Simulation summary

Nb [Im-3m] by PBE => volume 18.1 Å³ per atom [measured: volume = 18.56 Å³/atom (diffraction)]
TiNbMoC2 [R3m] by PET-OMat-S (machine-learned potential) => volume 12.3 Å³ per atom
rock-salt HfN, P = 10 GPa by r²SCAN => volume 11.2 Å³ per atom [measured: HfN (Fm-3m) at ambient pressure: volume = 11.53 Å³/atom (diffraction)]
GeSi5 [I-4m2] by GFN1-xTB (tight binding) => volume 22.3 Å³ per atom
sinoite (N2OSi2) by PBEsol => volume 12.0 Å³ per atom [measured: volume = 11.81 Å³/atom (diffraction)]
BGeLiO4 [I-4], +0.8% equibiaxial strain in (001) by PET-OMat-S (machine-learned potential) => volume 10.4 Å³ per atom [measured: unstrained BGeLiO4 (I-4): volume = 9.99 Å³/atom (diffraction)]
B2 AlCo [Pm-3m], -1.5% equibiaxial strain in (001) by r²SCAN => volume 11.1 Å³ per atom
quartz (O2Si) [P3_121] by BKS (force field) => volume 12.7 Å³ per atom [measured: volume = 12.56 Å³/atom (diffraction)]
AlB2-type B2Y by PBE+SOC => volume 12.1 Å³ per atom [measured: volume = 12.12 Å³/atom (diffraction)]
Ga3Ni2 [P-3m1], +1% equibiaxial strain in (0001) by r²SCAN => volume 13.8 Å³ per atom [measured: unstrained Ga3Ni2 (P-3m1): volume = 13.89 Å³/atom (diffraction)]
KO3Br [R3m], +3.6% biaxial strain in the (0001) plane by r²SCAN => volume 17.2 Å³ per atom [measured: unstrained KO3Br (R3m): volume = 16.95 Å³/atom (diffraction)]
Na2O [Fm-3m], -1% uniaxial strain parallel to [001] by optB88-vdW => volume 14.0 Å³ per atom [measured: unstrained Na2O (Fm-3m): volume = 14.25 Å³/atom (diffraction)]